When hexagonal Ni3Mo (P63/mmc, no. 194) is calculated with OFR2, the volume per atom is 11 Å^3/atom. Experiment gives Ni3Mo (Pmmn) a volume of 11.90 Å³/atom (diffraction).